{"formula": "AgAl", "sg": "P3m1", "case": "Zn substituting for Al (site 3 of 4), 25% Zn", "xc": "DFT (PBEsol)", "density of states within about 0.4 eV of the Fermi level [states/eV per atom]": 0.317}
{"formula": "NiPdCoRuSi₈", "sg": "Cm", "xc": "DFT (PBEsol)", "remark": "doubtful: the cell and its end members may not have kept one structure", "energy of mixing from RuCo2NiSi8 and RuPd2NiSi8 in the Cm structure [meV/atom]": 3.690}
{"formula": "Mn₂ZnS₄", "sg": "Fd3̄m", "xc": "PW91", "density of states within about 0.4 eV of the Fermi level [states/eV per atom]": 0.629, "spin polarisation near the Fermi level [%]": -54.48, "largest spin moment on one atom [μB]": 2.124}
{"formula": "(112̄0)-oriented Sn₃CGe₂ surface", "sg": "P3m1", "case": "8.1 Å film", "xc": "DFT (r2SCAN)", "surface energy [J/m²]": 0.62}
{"formula": "CrWSi₄", "sg": "C2/m", "xc": "DFT (PBEsol)", "bulk modulus [GPa]": 219}
{"formula": "ThGeO4", "sg": "I41/a", "xc": "r2SCAN+D3(BJ)-ATM", "volume [Å³ per atom]": 12.7, "measured": "ThGeO4 (I41/amd): volume = 14.24 Å³/atom (diffraction)"}
{"formula": "CdTl₄OCl₄", "sg": "I4/mmm", "case": "neutral missing Tl atom, 30-atom cell", "xc": "WC", "net spin moment of the cell [μB]": 1, "largest spin moment on one atom [μB]": 0.252}
{"formula": "titanium monosilicide", "case": "(001)-oriented slab, about 10 Å thick, with Pt for the outermost Si", "xc": "DFT (PBE)", "mean distance to the nearest neighbour [Å]": 2.486, "height between the outermost atoms [Å]": 9.185, "distance from a replaced site to the nearest atom of the rest of the film [Å]": 2.439}
{"formula": "Nb₃Ti₂HfCN₅", "sg": "Cm", "xc": "PW91", "remark": "doubtful: it includes the strain energy of another functional's geometry", "formation energy [eV per atom]": -1.34}
{"formula": "Li2TaNbO6", "sg": "R3", "case": "neutral Nb-on-Li antisite (site 2 of 2), 40-atom cell", "xc": "DFT (PBEsol)", "calculated widest gap near the Fermi level [eV]": 2.575, "calculated gap between filled and empty levels [eV]": 0.343}
{"formula": "Ge3Si13", "sg": "Cm", "case": "neutral Si vacancy (site 12 of 13), 32-atom cell", "xc": "DFT (PBEsol)", "mean outward shift of the defect site's first shell of neighbours [Å]": -0.208, "largest shift of a host atom [Å]": 0.422}
{"formula": "SnCd₂S₃", "sg": "P3̄m1", "case": "neutral Cd-on-Sn antisite, 24-atom cell", "xc": "DFT (r2SCAN)", "mean outward shift of the defect site's first shell of neighbours [Å]": -0.082, "largest shift of a host atom [Å]": 0.082}
{"formula": "SnPbSSe", "sg": "R3m", "xc": "DFT (PBE)", "lattice constant a [Å]": 4.258, "lattice constant c [Å]": 20.99}
{"formula": "FePt", "sg": "R3̄m", "xc": "MEAM (force field)", "volume [Å³ per atom]": 13.5, "measured": "FePt (P4/mmm): volume = 13.80 Å³/atom (diffraction)"}
{"formula": "(112̄0)-oriented Si₂CGe surface", "sg": "R3m", "case": "7.1 Å film", "xc": "DFT (PBE)", "mean distance to the nearest neighbour [Å]": 2.008, "distance between the film's outermost nuclei [Å]": 6.538, "shortest distance between two atoms [Å]": 1.823}
{"formula": "B₁₂Ge₂C", "sg": "Cm", "xc": "MACE-MPA-0 (machine-learned potential)", "formation energy [eV per atom]": 0.14}